TiRh (space group P4/mmm), +3% uniaxial strain along [001]
functional: PET-MAD-S 1.6 (machine-learned potential)
cell volume per atom: 14.9 Å³ per atom
measured: unstrained TiRh (P4/mmm): volume = 14.95 Å³/atom (diffraction)